| Formula | Space group | System | Method | Remark | Result | measured |
|---|---|---|---|---|---|---|
| hexagonal Li₂ReRu₂Rh₃ | P6̄m2 | - | r2SCAN | - | V/N 13.7 Å³ per atom | - |
| orthorhombic KYHgTe₃ | Cmcm | - | r²SCAN+rVV10 | - | net magnetization 0.00 μB per atom | - |
| monoclinic Ga₂GeO₅ | C2/m | compare: mixture | PBEsol against the same mixture | - | PBEsol energy relative to the mixture of competing phases 18 meV/atom | - |
| hexagonal YNiPt₄ | P6̄m2 | - | r2SCAN | - | density 14.91 g cm⁻³; ΔE vs. competing phases 82 meV/atom; crystal binding energy relative to isolated atoms 5.92 eV atom⁻¹; total density of states (TDOS) at E_F 0.70 per eV per atom | - |
| NaLiSn | P63/mmc | - | r²SCAN+rVV10 | - | width of the transparency window above the lowest plasmon 0.00 eV; width of the energy window where the principal components of Re ε differ in sign 1.00 eV; CIELAB chroma 7; lightness index L* 74; a* (CIE 1976 L*a*b*) -6; CIE 1976 colour parameter b* -3 | - |
| hexagonal Zr₅Ir₃H | P6₃/mcm | - | PBEsol, Reuss's bound at 300 K | - | B_R (300 K, PBEsol) 168.8 GPa | - |
| orthorhombic Fe₃Pt₂Ga | Cmmm | - | r²SCAN+rVV10 | - | density 12.98 g cm⁻³; ΔE vs. competing phases 41 meV/atom; crystal binding energy relative to isolated atoms 5.33 eV atom⁻¹; total density of states (TDOS) at E_F 0.60 per eV per atom | - |
| In3AsSe3 | Cm | - | r²SCAN+rVV10 | - | V/N 28.5 Å³ per atom | - |
| Ba2BiTaO6 | R-3 | - | r²SCAN, with polar phonons by Feynman's polaron | - | electron large-polaron effective mass 0.794 m_0 | - |
| tetragonal Ba₅Mg₃₀P₇ | P4/mmm | - | r2SCAN | - | V/N 24.4 Å³ per atom | - |
| monoclinic NO₂Cl | P2₁ | - | r²SCAN+rVV10 | - | V/N 17.1 Å³ per atom | - |
| Cs2Ge2O3 | R-3m | - | r2SCAN | - | E_f -1.50 eV atom⁻¹ | - |
| orthorhombic BeB₂C₂ | Pbcn | - | r2SCAN | - | density 2.17 g cm⁻³; ΔE vs. competing phases 105 meV/atom; crystal binding energy relative to isolated atoms 6.33 eV atom⁻¹ | - |
| MgInF3 | Pm-3m | - | HSE06 | - | computed minimum direct band gap 4.07 eV | - |
| rhombohedral ScHfBeAl₃ | R3̄m | - | PBEsol | - | resistivity ρ at 300 K 43.7 μΩ cm | - |
| CaF2-type NiSi₂ | - | - | r2SCAN | - | minimum over directions of the r2SCAN phonon-limited resistivity ρ at room temperature 11.69 μΩ cm; resistivity anisotropy ρ_max/ρ_min (r2SCAN) 1; phonon-limited resistivity at 77 K from the Ziman formula (r2SCAN) 1.43 μΩ cm; phonon-limited (1/ρ)(dρ/dT) at room temperature 0.39 % per K; τ_Drude (300 K, r2SCAN) 14.6 fs; intraband plasma energy at the r2SCAN level 5.36 eV | plasma energy = 4.6 eV |
| arsenopyrite-type RuSbTe | - | - | r²SCAN+rVV10 | - | density 8.80 g cm⁻³; crystal binding energy relative to isolated atoms 4.37 eV atom⁻¹ | density = 8.87 g/cm³ (arsenopyrite type, 298 K, X-ray density) |
| Ag2CeBr6 | P-31m | - | HSE06 | - | computed energy gap 1.63 eV | - |
| orthorhombic WS₄ | Pmmm | - | HSE06 | - | computed minimum direct band gap 1.23 eV | - |
| SrAlSiN3 | Cc | - | HSE06 | - | computed minimum direct band gap 4.73 eV | - |
| wurtzite MgTe | - | - | r²SCAN+rVV10 | - | d_h 0.1 pC/N; algebraically smallest principal piezoelectric strain constant under a polar-axis field -3.6 pC/N; largest shear component of the piezoelectric tensor d_ij 10.7 pC/N; largest squared coupling factor of the thickness-shear mode 2.7 % | - |
| hexagonal RhAs | P6₃/mmc | - | r2SCAN | - | net magnetization 0.00 μB per atom | - |
| cubic LiTl₂YCl₆ | Fm3̄m | - | r²SCAN, of the electrons alone, at long wavelengths | - | refr. index 1.850; birefringence 0.000 | - |
| rhombohedral PbInCl₃ | R3c | - | r2SCAN | - | static k value 26.7 | - |
| orthorhombic Pb₂Ta₂O₇ | Cmc2₁ | - | HSE06 | - | V/N 14.2 Å³ per atom | - |
| tetragonal LiZr₂GaAl₄ | P4/mmm | - | PBEsol | - | 300 K nanowire resistivity for a square cross section 8 nm on a side 33.3 μΩ cm | - |
| tetragonal ThPd₂ | I4/mmm | - | PBE | - | net magnetization 0.00 μB per atom | - |
| tetragonal HoMgSn | I4/mmm | - | r2SCAN | 4f moments left out | net magnetization 0.00 μB per atom | - |
| trigonal GeBr | P3̄m1 | - | r²SCAN+rVV10 | - | density 4.25 g cm⁻³; crystal binding energy relative to isolated atoms 3.17 eV atom⁻¹ | - |
| hexagonal NaSnSb | P6₃mc | - | optB88-vdW | - | computed energy gap 0.00 eV | - |
| monoclinic K₂MoO₃S | C2/m | - | r²SCAN+rVV10 | - | frequency of the lowest-lying optic mode at the zone centre 61 cm-1; highest optical phonon frequency for q → 0 including the nonanalytic term 924 cm-1 | - |
| tetragonal Cs₂NaBiCl₆ | I4/m | - | r²SCAN+rVV10 | - | frequency of the highest optical mode at q = 0 neglecting LO–TO splitting 283 cm-1; wavenumber of the most intense Raman band in the 120–400 cm⁻¹ region 283 cm-1; Raman scattering efficiency of the strongest peak in the 120–400 cm⁻¹ range 122.8 10⁻⁹ per cm and steradian; Raman efficiency summed over all non-longitudinal modes between 120 and 400 cm⁻¹ 127.7 10⁻⁹ per cm and steradian; integrated intensity of the strongest Raman peak between 120 and 400 cm⁻¹ relative to the whole spectrum 18 % | Cs2NaBiCl6 (Fm-3m): highest zone-centre phonon = 286 cm⁻¹ (film, Raman) |